Simulation summary

| compound | space group | case | method | V/N [Å³/atom] | observed |
|---|---|---|---|---|---|
| KCuCl2 | R-3m | - | WC | 35.0 | - |
| monoclinic GaAlNSb | Cc, no. 9 | - | vdW-DF | 19.6 | - |
| monoclinic K2NaN9 | C2/m, no. 12 | - | r²SCAN | 18.1 | - |
| V2Ir3Si | P4/mmm | - | LAK | 13.7 | - |
| monoclinic SnHg2TeSSe | P21, no. 4 | - | GGA-PBEsol | 30.1 | - |
| tetragonal Mo5Ge2Si3 | P4/mmm, no. 123 | - | PET-OMAD-S (machine-learned potential) | 14.1 | - |
| Mg7S2Se3Te2 | R3m | - | MACE-MPA-0 (machine-learned potential) | 28.0 | - |
| α-silver gallate | - | at 2.5 GPa | GGA-PBEsol | 11.8 | AgGaO2 (Pna21) at ambient pressure: volume = 13.59 Å³/atom (293 K, diffraction) |
| tetragonal TiRhAg2 | I4/mmm, no. 139 | at 4.5 GPa | HSE | 15.2 | - |
| orthorhombic La2Pt4ZnAg3 | C222, no. 21 | +1% biaxial strain in the (100) plane | GGA-PBEsol | 20.0 | - |
| orthorhombic Nb2Cu3 | Immm, no. 71 | - | GGA-PBEsol | 13.9 | - |
| orthorhombic AlB2N3 | Imm2, no. 44 | at 20 GPa | r²SCAN | 6.9 | - |